First-principles data

- V<sub>3</sub>IrNi<sub>3</sub>Si<sub>5</sub> (R3m): BEEF-vdW (remark: doubtful: it includes the strain energy of another functional's geometry) enthalpy of formation -0.22 eV atom⁻¹
- SrVO<sub>2</sub>H (P4/mmm): r2SCAN enthalpy of formation -2.31 eV atom⁻¹
- Pb3Cl4Br2 (P-3m1): HSE06 enthalpy of formation -1.14 eV atom⁻¹
- Fe<sub>4</sub>STe<sub>3</sub> (P4mm): vdW-DF-cx (remark: doubtful: it includes the strain energy of another functional's geometry) enthalpy of formation -0.03 eV atom⁻¹
- Li<sub>3</sub>AuI<sub>4</sub> (Amm2): r2SCAN+SOC (remark: doubtful: it includes the strain energy of another functional's geometry) enthalpy of formation -1.11 eV atom⁻¹
- NiHf (P31m): PBEsol enthalpy of formation -0.44 eV atom⁻¹ [observed: NiHf (Cmcm): formation enthalpy = -96.7 kJ/mol (by direct synthesis calorimetry)]
- Zr5Se4 (I4/m): r2SCAN enthalpy of formation -1.29 eV atom⁻¹
- NbRe<sub>2</sub>S<sub>3</sub>Se<sub>3</sub> (P3m1): SCAN+rVV10 (remark: doubtful: it includes the strain energy of another functional's geometry) enthalpy of formation -0.49 eV atom⁻¹
- MnFeSn (Pnma): LDA (remark: doubtful: it includes the strain energy of another functional's geometry) enthalpy of formation 0.22 eV atom⁻¹
- Ga6NSb5 (P3m1): r2SCAN enthalpy of formation -0.03 eV atom⁻¹
- NdMg2La (Fm-3m): PET-OMat-S (machine-learned potential) (remark: not the ground state) enthalpy of formation -0.11 eV atom⁻¹
- BaNi2Ga5 (Immm): vdW-DF-cx enthalpy of formation -0.46 eV atom⁻¹
- AuNi<sub>2</sub>Sn<sub>2</sub> (Pmma): LDA enthalpy of formation -0.21 eV atom⁻¹
- LuCo<sub>5</sub> (P6/mmm): WC (remark: doubtful: it includes the strain energy of another functional's geometry) enthalpy of formation -0.11 eV atom⁻¹
- Mg<sub>3</sub>Au<sub>2</sub>Zn (Cmmm): PET-OMAD-S (machine-learned potential) enthalpy of formation -0.44 eV atom⁻¹
- InAlW2O8 (P-3m1): HSE06 enthalpy of formation -2.17 eV atom⁻¹
- C<sub>6</sub>H<sub>9</sub>InF<sub>3</sub>NO (P2<sub>1</sub>/c): rVV10 enthalpy of formation -0.68 eV atom⁻¹
- HfS<sub>2</sub>I<sub>2</sub> (P-1): vdW-DF3-opt1 (remark: doubtful: it includes the strain energy of another functional's geometry) enthalpy of formation -1.22 eV atom⁻¹
- LaAu (Pnma): PBEsol enthalpy of formation -0.80 eV atom⁻¹
- Ag<sub>4</sub>HgGe<sub>2</sub>Te<sub>7</sub> (Cc): PBEsol enthalpy of formation -0.04 eV atom⁻¹
- ZrRuCoIn (F-43m): r2SCAN enthalpy of formation -0.35 eV atom⁻¹
- HgMn<sub>2</sub>GeO<sub>6</sub> (R3): OFR2 (remark: doubtful: it includes the strain energy of another functional's geometry) enthalpy of formation -1.46 eV atom⁻¹
- SrAgIn (P-62m): r2SCAN enthalpy of formation -0.42 eV atom⁻¹
- Hg<sub>3</sub>Be<sub>2</sub>Se<sub>4</sub>Te (R3m): HSE06 enthalpy of formation -0.36 eV atom⁻¹